| Formula | Symmetry | Theory | Mean atomic volume [Å³/atom] | measured |
|---|---|---|---|---|
| YPaO4 | I4_1/amd, tetragonal | r²SCAN+rVV10 | 12.8 | - |
| Cr2NF3 | Imm2, orthorhombic | r²SCAN+U | 12.6 | - |
| Ca2LaGe2Si2 | P-4m2, tetragonal | r2SCAN | 23.6 | - |
| CoRuO4 | Cmmm, orthorhombic | r2SCAN | 9.5 | - |
| half-Heusler LiZnAs | F-43m | HSE06 | 17.4 | - |
| DyBS3 | R-3 | r²SCAN+rVV10 | 21.3 | - |
| AlCl3 | P2_1/c, monoclinic | r²SCAN+rVV10 | 26.5 | AlCl3 (C2/m): volume 22.09 Å³/atom (diffraction) |
| Cs2MnO3 | Cmcm, orthorhombic | r²SCAN+U | 21.0 | - |
| CsPbF3 | R-3c | r²SCAN+rVV10 | 21.8 | CsPbF3 (Pm-3m): volume 22.12 Å³/atom (diffraction) |
| Rb8As2Te9 | P-1, triclinic | r²SCAN+rVV10 | 37.7 | - |
| Ta2Os2Si | P-3m1, trigonal | r2SCAN | 17.0 | - |
| LaIr2P | P4/nmm, tetragonal | r2SCAN | 19.7 | - |
| MoCl3 | Pmmn, orthorhombic | PBE | 32.4 | MoCl3 (C2/c): volume 22.32 Å³/atom (diffraction) |
| NiMn2O4 | Cmc2_1, orthorhombic | r²SCAN+U | 9.6 | NiMn2O4 (Fd-3m): volume 10.77 Å³/atom (diffraction) |
| LiH2PO4·H2O | P1, triclinic | r²SCAN+rVV10 | 8.8 | - |
| Na5BiS4 | Immm, orthorhombic | r²SCAN+rVV10 | 24.1 | - |